{"formula": "Heusler MnNi2Sb", "xc": "r²SCAN", "density of states within about 0.4 eV of the Fermi level [states/eV per atom]": 0.476, "spin polarisation near the Fermi level [%]": -11.22, "largest spin moment on one atom [μB]": 3.858}
{"formula": "triclinic WMnZr10", "sg": "P-1", "xc": "r²SCAN", "formation energy [eV per atom]": 0.1}
{"formula": "rhombohedral V3Sb2", "sg": "R-3m", "xc": "MACE-MPA-0 (machine-learned potential)", "formation energy [eV per atom]": -0.1}
{"formula": "tetragonal InAlPt", "sg": "P4/nmm", "case": "under uniaxial strain of +0.75% in the [100] direction", "xc": "PBEsol", "density of states within about 0.2 eV of the Fermi level [states/eV per atom]": 0.386, "energy relative to the unstrained cell [meV/atom]": 0.398, "uniaxial stress, positive in tension [GPa]": 0.790}
{"formula": "tetragonal ZnAuRhTa", "sg": "I-4m2", "xc": "PBEsol", "density of states within about 0.2 eV of the Fermi level [states/eV per atom]": 0.893, "mean Fermi velocity [10⁵ m/s]": 2.460}
{"formula": "monoclinic AgPdBr6", "sg": "C2/m", "xc": "mBEEF", "density of states within about 0.2 eV of the Fermi level [states/eV per atom]": 0.350}
{"formula": "Mo3PtB4", "sg": "Pmmm", "xc": "PET-OMat-S (machine-learned potential)", "volume [Å³ per atom]": 10}
{"formula": "SbPbF7", "sg": "P-1", "case": "at 1 GPa", "xc": "rVV10", "volume [Å³ per atom]": 14}
{"formula": "In", "sg": "P63/mmc", "xc": "LDA", "volume [Å³ per atom]": 24, "measured": "In (I4/mmm): volume 25.49 Å³/atom (diffraction)"}
{"formula": "tetragonal zinc selenide (ZnSe)", "sg": "P42/mnm", "case": "+0.75% equibiaxial strain in (100)", "xc": "HSE06", "calculated band gap [eV]": 2.4, "measured": "unstrained ZnSe (phase not stated): band gap 2.82 eV (direct, low temperature)"}
{"formula": "monoclinic AgYS2", "sg": "C2/m", "xc": "r²SCAN", "bulk modulus [GPa]": 55}
{"formula": "trigonal MoHfCN", "sg": "P3m1", "xc": "PET-OMat-S (machine-learned potential)", "lowest optical phonon at the zone centre (negative if imaginary) [cm⁻¹]": 65.59}
{"formula": "triclinic CrCuCl3Br", "sg": "P1", "xc": "PET-OMat-S (machine-learned potential)", "remark": "not the ground state", "shear modulus (Hill average) [GPa]": 3.66, "Young's modulus (Hill average) [GPa]": 8.86, "highest zone-centre vibration of the computed cell [cm⁻¹]": 377.6, "Poisson's ratio (Hill average)": 0.209, "longitudinal speed of sound in a polycrystal [km/s]": 1.849, "transverse speed of sound in a polycrystal [km/s]": 1.121}
{"formula": "trigonal YIn3Sc2N6", "sg": "P3m1", "xc": "MS2", "remark": "doubtful: it includes the strain energy of another functional's geometry", "formation energy [eV per atom]": -0.9}
{"formula": "CrZn3", "sg": "I4/mmm", "case": "no spin", "xc": "LDA", "density of states within about 0.4 eV of the Fermi level [states/eV per atom]": 0.884}
{"formula": "monoclinic Cd2SO4", "sg": "P2/c", "xc": "MACE-MPA-0+D3(BJ) (machine-learned potential)", "remark": "doubtful", "shear modulus (Hill average) [GPa]": 14.84, "Young's modulus (Hill average) [GPa]": 39.82, "Poisson's ratio (Hill average)": 0.341}
{"formula": "monoclinic Ni3Fe7", "sg": "C2/m", "xc": "MACE-MPA-0 (machine-learned potential)", "shear modulus (Hill average) [GPa]": 50.85, "Young's modulus (Hill average) [GPa]": 136.5, "Poisson's ratio (Hill average)": 0.342, "longitudinal speed of sound in a polycrystal [km/s]": 5.104, "transverse speed of sound in a polycrystal [km/s]": 2.500, "elastic Debye temperature [K]": 369.6, "measured": "Fe0.7Ni0.3 (alloy, fcc, Fm-3m): longitudinal speed of sound 4.65 km/s (polycrystal, 298 K, austenitic, 30% Ni, ultrasonic), transverse speed of sound 2.69 km/s (polycrystal, 298 K, austenitic, 30% Ni, ultrasonic)"}
{"formula": "trigonal MoWNbS6", "sg": "P3m1", "xc": "rVV10", "elastic constant C33 [GPa]": 56.53, "elastic constant C44 [GPa]": 14.18, "Poisson's ratio (Hill average)": 0.251}
{"formula": "Ta2TiMo5", "sg": "I4/mmm", "xc": "WC", "remark": "doubtful: it includes the strain energy of another functional's geometry", "formation energy [eV per atom]": -0.2}
{"formula": "tetragonal GaZnCo2Ir2Ti2", "sg": "P-4m2", "xc": "PBEsol+DMFT", "largest lasting moment of a d shell in the paramagnet [μB]": 0.471, "largest instantaneous moment of a d shell [μB]": 1.562, "mass enhancement of the quasiparticles": 1.682}
{"formula": "tetragonal Cu3Ni4", "sg": "I4/mmm", "case": "-1.5% equibiaxial strain in (001)", "xc": "PBEsol", "density of states within about 0.2 eV of the Fermi level [states/eV per atom]": 1.177, "spin polarisation near the Fermi level [%]": -63.41, "largest spin moment on one atom [μB]": 0.473, "energy relative to the unstrained cell [meV/atom]": 3.507, "mean in-plane stress, positive in tension [GPa]": -3.638}
{"formula": "orthorhombic SnGa4Sb2Te", "sg": "Fmm2", "case": "Fmm2 configuration", "xc": "PET-MAD-S 1.6 (machine-learned potential)", "transverse speed of sound in a polycrystal [km/s]": 2.180, "elastic Debye temperature [K]": 233.0}
{"formula": "rhombohedral Zn4PbTe5", "sg": "R-3m", "case": "under an applied pressure of 2 GPa", "xc": "r²SCAN", "change in volume [%]": -3.239}
{"formula": "ZrAuGa", "sg": "P63/mmc", "xc": "HISS+SOC", "calculated band gap [eV]": 0.0}
{"formula": "orthorhombic MoW2Ge2Si4", "sg": "Fmm2", "xc": "PET-OMat-S (machine-learned potential)", "formation energy [eV per atom]": -0.2}
{"formula": "AsAuF6", "sg": "Fm-3m", "case": "on the lattice of SbAuF6", "xc": "HSE06", "calculated smallest direct gap [eV]": 2.695}
{"formula": "tetragonal Zr3HfO8", "sg": "I-42m", "case": "+1.5% equibiaxial strain in (100)", "xc": "HSE06+BSE", "reflectance at 589 nm [%]": 15.58, "refractive index at 589 nm": 2.304}
{"formula": "BaPdBN", "sg": "P4/nmm", "xc": "PET-OMat-S (machine-learned potential)", "elastic constant C44 [GPa]": 27.00, "Poisson's ratio (Hill average)": 0.328, "longitudinal speed of sound in a polycrystal [km/s]": 4.608, "transverse speed of sound in a polycrystal [km/s]": 2.332, "elastic Debye temperature [K]": 303.6}
{"formula": "Al3InP4S12Se4", "sg": "P1", "xc": "PBEsol", "onset of strong absorption (10 per μm) [eV]": 2.881, "reflectance at 589 nm [%]": 24.05, "refractive index at 589 nm": 2.925, "extinction coefficient at 589 nm": 0.003, "refractive index at 193 nm": 1.957, "extinction coefficient at 193 nm": 1.813}
{"formula": "rhombohedral SnLa4Mg3", "sg": "R-3m", "xc": "HSE06", "remark": "doubtful: it includes the strain energy of another functional's geometry", "formation energy [eV per atom]": -0.4}
{"formula": "rhombohedral Zn4Co3", "sg": "R-3m", "xc": "SevenNet-l3i5 (machine-learned potential)", "remark": "doubtful: the cells may differ in a second way, such as a distortion that only some of them made, so their differences needn't come from the stated change", "bulk modulus [GPa]": 120}
{"formula": "MoCr4Al", "sg": "F-43m", "xc": "PBEsol+DMFT", "largest lasting moment of a d shell in the paramagnet [μB]": 0.115, "largest instantaneous moment of a d shell [μB]": 1.937, "mass enhancement of the quasiparticles": 1.225}